Calculated properties

formula & symmetry & system & experiment & functional & remark & result \\
\hline
B2 PdCu & Pm-3m & - & a = 2.989 Å (B2 (CsCl type)) & DFT (PBEsol) & - & lattice constant a 2.963 Å \\
Zn₂HgCdS₄ & P3m1 & substitutional Sb impurity at the Zn site (SbZn) (site 2 of 2), sublattice concentration 1/8 & - & MACE-MPA-0 (machine-learned potential) & - & substitution energy 2.31 eV \\
NaCl-type SrSe & - & (110) surface, 19.7 Å thick film & SrSe (Fm-3m): electron affinity = 1.77 eV (temperature dependence of conductivity and thermionic emission) & DFT (LDA) & - & electron affinity 2.72 eV \\
Si₂CGe & P3m1 & neutral vacant Si site (VSi) (site 2 of 4), 32 atoms per supercell & - & DFT (PBE) & - & density of states within about 0.4 eV of the Fermi level 0.166 states/eV per atom \\
tetragonal spinel TiZn₂O₄ & - & substitutional Cu impurity at the Zn site (CuZn) (4-fold site), sublattice concentration 1/8 & - & DFT (PBE) & - & substitution energy 2.50 eV \\
SnGeSe₂ & P2₁/m & 2D slab, 1 ML & - & HSE06@PBE & - & calculated smallest direct gap 1.596 eV \\
Al₂GaAs₃ & I-4m2 & (100) surface, 8.0 Å thick film & - & DFT (PBEsol) & - & mean distance to the nearest neighbour 2.443 Å; distance between the film's outermost nuclei 6.565 Å; shortest distance between two atoms 2.430 Å \\
Co₇Mo₃Ti₃ & R3m & - & - & DFT (PBEsol) & - & density of states within about 0.4 eV of the Fermi level 1.353 states/eV per atom \\
Hf2SnSiO8 & I-4m2 & neutral Sn-on-Hf antisite (8-fold site), 24-atom cell, from the pure elements & - & r²SCAN+rVV10 & - & defect formation energy 6.72 eV \\
YKF₄ & R-3m & (11-20) surface, 4.0 Å thick film & - & DFT (PBE) & - & electron affinity 1.32 eV \\
TaWN2 & P-6m2 & (11-20) surface, 8.7 Å film & - & DFT (PBEsol) & - & surface energy 2.42 J/m² \\
CoSi₂ & - & (110)-oriented film, approximately 10 Å thick & - & DFT (PBEsol) & - & density of states within about 0.2 eV of the Fermi level 0.482 states/eV per atom \\
GaInSSe & R3m & 2D slab, 2L & - & revPBE & - & electron affinity 4.50 eV \\
Cd₄Se₃Te & P3m1 & substitutional Sb impurity at the Cd site (SbCd) (site 2 of 4), sublattice concentration 1/16 & - & r²SCAN+D4 & doubtful: the moment doesn't fit the electron count, so bands are partly filled on this k-mesh & calculated gap between filled and empty levels 0.000 eV \\
MoNbS₄ & P-6m2 & substitutional Bi impurity at the Mo site (BiMo), sublattice concentration 1/4 & - & GFN1-xTB (tight binding) & doubtful: it relaxed to a cell whose proportions differ from the given one's by over 8% & density of states within about 0.4 eV of the Fermi level 0.676 states/eV per atom \\
Ge₂SiN₄ & Pm & - & - & DFT (PBEsol) & doubtful & energy of formation -0.50 eV per atom \\